Ti2AlN MAX phase, under 10 GPa pressure
functional: PW91
volume: 12.6 Å³ per atom

Ta in Im-3m, +1% biaxial strain in the (001) plane
functional: PBEsol
volume: 17.8 Å³ per atom
measured: unstrained Ta (Im-3m): volume = 18.06 Å³/atom (diffraction)

tetragonal SrC2 in I4/mmm, No. 139
functional: GW (G0W0@PBE)
computed band gap: 3.53 eV

GaAl2N3 in P3m1, No. 156
functional: LDA (VWN)
remark: doubtful
mean electron mass: 0.26 electron masses

RbS2 in I4/mmm
functional: PBEsol
volume: 29.1 Å³ per atom

ordered CuI0.5Cl0.5 in P-4m2, No. 115
functional: PBE
mean electron mass: 0.19 electron masses

TiWN2 in P-6m2, No. 187
functional: r2SCAN
remark: doubtful
resistivity at 300 K: 30.2 μΩ cm

B1 KBr
functional: PBEsol
bulk modulus: 15 GPa
measured: bulk modulus = 15.39 GPa (NaCl structure, 298 K, from single-crystal elastic constants)

HfTi2C2N in P-3m1
functional: r2SCAN
remark: without LO-TO splitting
top optical phonon: 674 cm⁻¹

YGaN2 in P-4m2
functional: WC
hole mass (harmonic mean over directions): 1.369 m_e

CaC2-I, uniaxial strain ∥ [110]: +0.5%
functional: r2SCAN
mean transverse strain: -0.062 %

PtNiAl3 in P3m1, No. 156
functional: PBEsol
volume: 14.7 Å³ per atom